First-principles data

With HSE06, we obtain for AuC4Cs3 (space group I-4m2, No. 119) a heat of formation of 0.25 eV/atom.

With PBE, we obtain for SiO2 (space group P-4m2) a mass density of 1.59 g/cc and a cohesive energy E_c of 6.36 eV/atom. Measurements on SiO2 (amorphous, fused quartz) find a density of 2200 kg/m³ (298 K). Measurements on SiO2 (α) find a cohesive energy of 6.395 eV per atom (0 K, from formation enthalpies).

Calculations on AlKP2S6 (space group Fdd2, No. 43) with HSE06 yield a computed minimum direct band gap of 3.66 eV.

With HSE06, we obtain for FeP4Si4 (space group P1, No. 1) a computed energy gap of 1.85 eV. Experimentally, it has a band gap of 1.18 eV (powder, diffuse reflectance).

With r²SCAN+D4, we obtain for Br3C3N3O3 (space group Fmm2, No. 42) a magnetic moment per atom of 0.00 μB/atom.

Calculations on AlBa3ClS4 (space group I4/mcm, No. 140) with PBE yield a heat of formation of -2.00 eV/atom.

With PBE0, we obtain for BaBeO4Si (space group Cm, No. 8) a magnetic moment per atom of 0.00 μB/atom.

With r²SCAN+U, with Eu²⁺ and U = 5 eV, we obtain for B2EuF6O (space group P1, No. 1) a lowest-lying empty 4f level position calculated with r2SCAN + Hubbard U of 13.5 eV and an uppermost filled 4f level position calculated with r2SCAN + Hubbard U of 2.6 eV.

With r²SCAN+U, we obtain for CsCo2F7 (space group Pmc21) a maximum atomic magnetic moment μ_max of 3.09 μB, a saturation magnetisation μ_0M_s of 0.00 T and an energy change from FM to the most stable non-FM ordering of -127 meV per magnetic atom.

With r²SCAN+rVV10 with independent particles and HSE06's gap, we obtain for Al3O6Rh (space group R-3, No. 148) (gap: HSE06, wavelength: 589, thickness: 500) an electronic contribution to the relative permittivity at the independent-particle level of 3.97.

Calculations on Al3AsP2 (space group Cmc2_1, No. 36) with derived from G0W0 with the Wannier-Mott model (from r²SCAN) yield a computed absolute offset of the optical energy gap from 3.9 eV of 1.01 eV.

Calculations on La2Rh5Te3 (space group P-4m2, No. 115) with r2SCAN yield a mass density of 9.26 g/cc, an E_compound − E_competing phases of 162 meV/atom, a cohesive energy E_c of 4.97 eV/atom and an electronic DOS g(E_F) of 0.52 per eV per atom.

Calculations on KZnSb5O12 (space group C2/m) with r2SCAN yield a V/N of 15.2 Å³ per atom.

Calculations on Sr2CmTaO6 (space group P1, No. 1) with r2SCAN yield a maximum atomic magnetic moment μ_max of 6.37 μB, a saturation magnetisation μ_0M_s of 0.00 T and an energy change from FM to the most stable non-FM ordering of -6 meV per magnetic atom.

With PBEsol+DMFT at 600 K, paramagnetic, we obtain for BeMnO2 (space group I-42d, No. 122) (double counting: following, kelvin: 600) a computed energy gap of the paramagnetic state from dynamical mean-field theory of 4.1 eV, a maximum single-axis long-lived local moment of the paramagnetic phase from DMFT of 4.8 μB and a maximum DMFT instantaneous local moment √⟨m_z²⟩ of 4.82 μB.

Calculations on NpRhGe (space group Pnma) with PBE yield a heat of formation of -0.49 eV/atom.